* MnHfF$_{6}$ in No. 225, ↑↑↓↓ spin order: r2SCAN0 maximum atom-resolved spin moment 4.685 μB, relative total energy (ferromagnetic start = 0) -0.792 meV per Mn atom
* YbIrIn$_{5}$ in No. 123: MACE-MPA-0 (machine-learned potential) volume per atom 23.8 Å^3/atom; vs experiment: volume = 22.57 Å³/atom (diffraction)
* Zr$_{2}$Pt$_{7}$ in No. 12: PBEsol calculated band gap 0.00 eV
* Mg$_{5}$PdIn$_{2}$ in No. 139, (001) biaxial strain, ε = -0.5%: PBEsol strain energy E$_{s}$ 0.328 meV/atom, average in-plane stress (tensile positive) -0.446 GPa
* VSe in Cmcm, +1.5% uniaxial strain along [010]: LDA+U maximum atom-resolved spin moment 2.560 μB
* Mg2RuFeO6 in R3, R3 order with 100% unlike pairs: MGGAC (remark: doubtful: the result may owe much to the strain of another method's geometry) maximum atom-resolved spin moment 4.152 μB
* wurtz-stannite CZGeSe, (100) biaxial strain, ε = -1.6%: HSE06 calculated minimum vertical band gap 1.028 eV; vs experiment: unstrained Cu2ZnGeSe4 (I-4): band gap = 1.38 eV (powder, diffuse reflectance)
* FeB-type manganese monoboride in No. 62: r2SCAN electronic density of states near the Fermi level (within about 0.2 eV) 0.214 states/eV per atom, spin polarisation of the electronic states near the Fermi level -23.12 %, maximum atom-resolved spin moment 2.276 μB
* HfCoSi in No. 166: HSE06 electronic density of states near the Fermi level (within about 0.2 eV) 0.212 states/eV per atom
* strontium silicofluoride in No. 148: PBEsol electron effective mass 0.58 mₑ
* C$_{4}$H$_{8}$I$_{4}$Sn in No. 114, +1.5% (110) biaxial strain, out-of-plane dimension fixed: HSE06+D3 calculated minimum vertical band gap 4.244 eV
* KScS$_{2}$ in No. 5: r2SCAN formation energy from the elements -1.79 eV atom⁻¹
* TiMo2Co in Imm2, spins 90° spiral: PBEsol magnetic moment per atom 0.00 μB/atom
* VMoB$_{2}$ in No. 38: LDA (remark: doubtful: it includes the strain energy of another functional's geometry) formation energy from the elements -0.73 eV atom⁻¹
* SrAg$_{4}$Zn in No. 187: HSE06 minimum optical phonon frequency ω$_{min}$ at the Γ point (imaginary modes negative) 54.90 cm^-1
* Re$_{3}$Se$_{2}$Te$_{4}$ in No. 187: PBEsol magnetic moment per atom 0.18 μB/atom
* chromium dichloride in No. 4: HSE06 maximum atom-resolved spin moment 3.599 μB; vs experiment: CrCl2 (distorted rutile, Pnnm): ordered moment = 3.86 μB (for Cr)
* SrPb$_{2}$Te$_{3}$ in No. 164: PBEsol calculated minimum vertical band gap 1.122 eV
* Hf$_{3}$Zr$_{3}$Ge$_{2}$Si in No. 189: r2SCAN crystal density 9.212 g/cm³, average distance from each atom to its closest neighbor 2.779 Å, lattice constant a 7.374 Å, c 3.760 Å, ⟨d⟩ from the Zr site to its 12 NNs 3.044 Å
* Zr$_{4}$N$_{3}$ in No. 160, (0001) biaxial strain, ε = -1.6%: PBEsol (remark: doubtful: the average over energy may be far from the value at the Fermi level itself, and can even change the other way) electronic density of states near the Fermi level (within about 0.2 eV) 0.576 states/eV per atom
* SrLu$_{2}$HfO$_{6}$ in No. 148: HSE06 calculated band gap 5.62 eV
* HfZr$_{2}$S$_{3}$Te$_{3}$ in No. 8, (001) biaxial strain, ε = +1.2%: rev-vdW-DF2 electronic density of states near the Fermi level (within about 0.2 eV) 0.180 states/eV per atom, strain energy E$_{s}$ 2.291 meV/atom, average in-plane stress (tensile positive) 1.191 GPa
* ordered CdSe0.25Te0.25S0.5 in Amm2: PET-OMat-S+D3(BJ) (machine-learned potential) volume per atom 28.3 Å^3/atom
* carbon dioxide in No. 60, P = 1.5 GPa: vdW-DF3-opt2 volume per atom 12.7 Å^3/atom; vs experiment: CO2 (Pa-3) at ambient pressure: volume = 14.82 Å³/atom (150 K, diffraction)